{"formula": "Co2AgCuAl6", "sg": "P3m1", "case": "at 3 GPa", "xc": "LDA", "electronic density of states near the Fermi level (within about 0.2 eV) [states/eV per atom]": 0.352}
{"formula": "Mn2ScZn4", "sg": "#139", "xc": "r2SCAN+rVV10", "remark": "not the ground state", "electronic density of states near the Fermi level (within about 0.2 eV) [states/eV per atom]": 0.506, "electron spin polarization in an energy window around EF [%]": -37.96, "largest atomic spin magnetic moment [Bohr magnetons]": 3.806}
{"formula": "WMo3VC5", "sg": "Amm2", "xc": "LAK", "electronic density of states near the Fermi level (within about 0.2 eV) [states/eV per atom]": 0.374}
{"formula": "Ca3Cu2O5", "sg": "#71", "case": "biaxial ε∥ = +0.5%, (010) plane", "xc": "LDA", "electronic density of states near the Fermi level (within about 0.2 eV) [states/eV per atom]": 0.234}
{"formula": "FeMoV6", "sg": "#200", "xc": "r2SCAN", "electronic density of states near the Fermi level (within about 0.2 eV) [states/eV per atom]": 0.999, "E − E(P4/mmm) [meV/atom]": 69.71}
{"formula": "B2VW", "sg": "#38", "xc": "r2SCAN", "electronic density of states near the Fermi level (within about 0.2 eV) [states/eV per atom]": 0.422, "average Fermi velocity [10⁵ m/s]": 4.875}
{"formula": "FeO3Y", "sg": "#167", "xc": "SCAN+rVV10", "electronic density of states near the Fermi level (within about 0.2 eV) [states/eV per atom]": 0.193, "electron spin polarization in an energy window around EF [%]": -14.93, "largest atomic spin magnetic moment [Bohr magnetons]": 4.132}
{"formula": "ScTaS4", "sg": "P2/m", "case": "+2.4% biaxial strain in the (100) plane, other dimensions held", "xc": "LDA", "electronic density of states near the Fermi level (within about 0.2 eV) [states/eV per atom]": 0.109, "strain energy per atom [meV/atom]": 11.59, "mean in-plane normal stress in the tension-positive convention [GPa]": 3.857}
{"formula": "Hf2Ir3MoTi2", "sg": "#119", "xc": "vdW-DF-cx", "remark": "doubtful: the average over energy may be far from the value at the Fermi level itself, and can even change the other way", "electronic density of states near the Fermi level (within about 0.2 eV) [states/eV per atom]": 0.496}
{"formula": "Pd4InGa5", "sg": "Cm", "case": "+4.5% shear strain between [010] and [100]", "xc": "rMS-RPBEl", "electronic density of states near the Fermi level (within about 0.2 eV) [states/eV per atom]": 0.277, "strain energy per atom [meV/atom]": 4.002, "shear stress component [GPa]": 1.821}
{"formula": "B2 AlIr", "sg": "#221", "case": "external pressure of 8 GPa", "xc": "revTPSS", "electronic density of states near the Fermi level (within about 0.2 eV) [states/eV per atom]": 0.249, "average Fermi velocity [10⁵ m/s]": 4.708}
{"formula": "LuNiPb", "sg": "P63mc", "xc": "LDA", "electronic density of states near the Fermi level (within about 0.2 eV) [states/eV per atom]": 0.775}
{"formula": "C2CdPbZr4", "sg": "#187", "xc": "LDA (VWN)", "electronic density of states near the Fermi level (within about 0.2 eV) [states/eV per atom]": 0.520}
{"formula": "YSi2", "sg": "P6/mmm", "case": "+2.25% shear strain between [1-100] and [11-20]", "xc": "HSE06", "electronic density of states near the Fermi level (within about 0.2 eV) [states/eV per atom]": 0.515, "average Fermi velocity [10⁵ m/s]": 7.480}
{"formula": "ordered Nb0.8Ta0.2C", "sg": "#87", "xc": "PBEsol", "electronic density of states near the Fermi level (within about 0.2 eV) [states/eV per atom]": 0.355, "modulus of rigidity (Hill average) [GPa]": 212.8, "Young's modulus (Voigt–Reuss–Hill average) [GPa]": 524.2, "elastic tensor component C11 [GPa]": 671.7, "elastic tensor component C12 [GPa]": 165.4, "elastic tensor component C13 [GPa]": 139.2}
{"formula": "L21 AlCo2Fe", "measured": "CoFe0.5Al0.5 (Pm-3m): ordered moment 2.68 μB (film, 10 nm, for Fe, 300 K, XMCD sum rules)", "xc": "TM", "electronic density of states near the Fermi level (within about 0.2 eV) [states/eV per atom]": 0.215, "average Fermi velocity [10⁵ m/s]": 7.256, "electron spin polarization in an energy window around EF [%]": 94.00, "largest atomic spin magnetic moment [Bohr magnetons]": 2.741}
{"formula": "Al3IrO", "sg": "#167", "xc": "OFR2", "electronic density of states near the Fermi level (within about 0.2 eV) [states/eV per atom]": 0.271}
{"formula": "Ag8Ta", "sg": "#139", "case": "biaxially strained by +1.6% in the (001) plane, cell otherwise fixed", "xc": "HSE06", "electronic density of states near the Fermi level (within about 0.2 eV) [states/eV per atom]": 0.520}
{"formula": "F6MoNa2", "sg": "#162", "xc": "PBEsol", "electronic density of states near the Fermi level (within about 0.2 eV) [states/eV per atom]": 0.885, "electron spin polarization in an energy window around EF [%]": 100, "largest atomic spin magnetic moment [Bohr magnetons]": 1.688}
{"formula": "B2 AlFe", "case": "biaxially strained by +1.6% in the (111) plane, cell otherwise fixed", "measured": "unstrained AlFe (Pm-3m): ordered moment 0 μB (for Fe)", "xc": "LDA", "electronic density of states near the Fermi level (within about 0.2 eV) [states/eV per atom]": 1.197, "average Fermi velocity [10⁵ m/s]": 3.002, "electron spin polarization in an energy window around EF [%]": -63.81, "largest atomic spin magnetic moment [Bohr magnetons]": 0.661}
{"formula": "ordered Cd0.8Hg0.2O", "sg": "#12", "xc": "OFR2", "remark": "doubtful: the average over energy may be far from the value at the Fermi level itself, and can even change the other way", "electronic density of states near the Fermi level (within about 0.2 eV) [states/eV per atom]": 0.297}
{"formula": "CrMo2NNi", "sg": "#123", "case": "using the Mo2CrPtN cell parameters", "xc": "MN15-L", "remark": "doubtful", "electronic density of states near the Fermi level (within about 0.2 eV) [states/eV per atom]": 0.896, "electron spin polarization in an energy window around EF [%]": 24.40, "largest atomic spin magnetic moment [Bohr magnetons]": 3.006}
{"formula": "AgAuCu2", "sg": "#123", "xc": "LDA", "electronic density of states near the Fermi level (within about 0.2 eV) [states/eV per atom]": 0.255, "average Fermi velocity [10⁵ m/s]": 8.831, "modulus of rigidity (Hill average) [GPa]": 44.56, "Young's modulus (Voigt–Reuss–Hill average) [GPa]": 123.2, "elastic tensor component C11 [GPa]": 227.0, "elastic tensor component C12 [GPa]": 136.3}
{"formula": "Ga2S2Te", "sg": "#166", "case": "biaxial ε∥ = -3%, (0001) plane", "xc": "HSE06+D3(BJ)", "electronic density of states near the Fermi level (within about 0.2 eV) [states/eV per atom]": 0.180}